Ba₃W₂O₉ (R3̄c) | SCAN (remark: doubtful: it includes the strain energy of another functional's geometry) | enthalpy of formation: -2.9 eV per atom
L12 TaRh3 (Pm-3m) | rev-vdW-DF2 | enthalpy of formation: -0.6 eV per atom
PdPtNi₂O₄ (C2/m), under biaxial strain of +2.4% in the (100) plane, other dimensions fixed | PBE | calculated electronic band gap: 0.0 eV
copper chromium disulfide (CuCrS₂) (R3̄m), -3% axial strain in the [0001] direction | PBEsol | mean ε_trans: 1.572 %
ordered FeS₀.₅Se₀.₅ (P2₁/m), -3% uniaxial deformation along [100], cell otherwise fixed | PBE | mean nearest-neighbour distance: 2.315 Å | shortest Fe nearest-neighbour distance: 2.242 Å | maximum first-shell Fe–neighbour separation r_max: 2.728 Å
ordered W₀.₂₅Mo₀.₇₅Te₂ (P6̄m2), +3% axial strain in the [11̄00] direction | rVV10 | atomic volume: 27 Å3/atom
NbVO5 (Pmn21) | PBE+U | calculated lowest direct band-gap energy E_dir: 2.119 eV
LiSr₄Mg (I422) | MACE-MPA-0 (machine-learned potential) | elastic constant C44: 9.82 GPa
Zr2NTe (Pmm2) | PBE | mean density of states in a window of roughly ±0.2 eV centred on EF: 0.582 states/eV per atom
L12 Ni₃Au | MACE-MPA-0 (machine-learned potential) | longitudinal sound speed in the polycrystalline material: 4.738 km/s | speed of sound (shear waves, polycrystal): 2.490 km/s | elastic-constant Debye temperature TD: 355.6 K
TiVGe2Si2 (F222), +1.12% shear strain between [001] and [100] | PBEsol | mean nearest-neighbour distance: 2.535 Å | shortest Si nearest-neighbour distance: 2.526 Å | maximum first-shell Si–neighbour separation r_max: 2.765 Å
AlB2As3 (Cmcm) | HSE06@PBE | calculated electronic band gap: 0.9 eV
TaWSSe3 (P3m1), -3% uniaxial strain along [11-20] | PBE+D3(BJ) | mean ε_trans: 0.525 %
Ge₂CdZnO₄ (Pm) | PBE | calculated lowest direct band-gap energy E_dir: 0.911 eV
ordered Cd₀.₂₅Zn₀.₇₅S (P3m1) | HSE06 | calculated electronic band gap: 2.8 eV [experimental value: Cd0.25Zn0.75S (alloy, P63mc): band gap = 3.2 eV (film, optical absorption)]
ordered W₀.₇₅Mo₀.₂₅O₃ (Pmm2), ε_biax = -4.5% in the (001) plane | PBEsol | calculated electronic band gap: 0.2 eV
B₂AsSb (P4̄m2), ε_biax = +1% in the (001) plane | WC | atomic volume: 16 Å3/atom
karrooite (MgTi2O5) (Cmcm), +2% biaxial strain in the (100) plane, other dimensions held | r2SCAN (remark: doubtful) | hole effective mass mh* harmonically averaged over directions: 1.152 mₑ
InGaPAs (R3m), ε_biax = -1.5% in the (0001) plane | PET-MAD-S 1.6 (machine-learned potential) | atomic volume: 24 Å3/atom
vacancy-ordered double perovskite cesium hafnium chloride | PBE+SOC | calculated electronic band gap: 4.1 eV [experimental value: optical gap = 5.6 eV (powder, photoluminescence excitation maximum of the intrinsic 375 nm emission)]
NaBiRu2O6 (R3) | MACE-MPA-0 (machine-learned potential) | enthalpy of formation: -1.2 eV per atom
CuPdNiGa (F-43m) | SevenNet-l3i5 (machine-learned potential) | frequency of the lowest Γ-point optical mode (negative values denote imaginary frequencies): 145.8 cm^-1
Ba₃Ti₂SnO₉ (Cmmm), +2.4% axial strain in the [100] direction | HSE03 | calculated lowest direct band-gap energy E_dir: 3.531 eV
BaSrTiZrO₆ (F4̄3m), under biaxial strain of -2.4% in the (001) plane, other dimensions fixed | PBEsol | strain energy per atom: 22.33 meV per atom | mean biaxial stress (tension positive): -11.85 GPa
Pt₃Ni₃Sn₂ (P4̄m2), -2.4% axial strain in the [110] direction | PBEsol | mean ε_trans: 0.755 %
LiCH3O3 (Pna21), at 4 GPa | PBE+D3(BJ) | atomic volume: 8 Å3/atom
Ga5As2Sb3 (R3m), +2% biaxial strain in the (0001) plane | PBEsol | strain perpendicular to the (0001) plane: -1.012 %
ZnHgSeTe (P3m1), keeping the CdHgSeTe lattice | HSE06 | calculated lowest direct band-gap energy E_dir: 0.388 eV
ordered AlP₀.₂₅As₀.₇₅ (Pmm2) | MACE-MPA-0 (machine-learned potential) | frequency of the lowest Γ-point optical mode (negative values denote imaginary frequencies): 91.20 cm^-1
corundum-type indium(III) oxide | LAK | atomic volume: 13 Å3/atom [experimental value: volume = 12.61 Å³/atom (diffraction)]
Na₂La₂V₃O₁₀ (I4/mmm) | r2SCAN | total magnetic moment per atom: 0.2 Bohr magnetons per atom
ordered GaAs₀.₇₅Sb₀.₂₅ (R3m), ε_biax = -0.8% in the (0001) plane | r2SCAN | strain energy per atom: 1.616 meV per atom | mean biaxial stress (tension positive): -1.262 GPa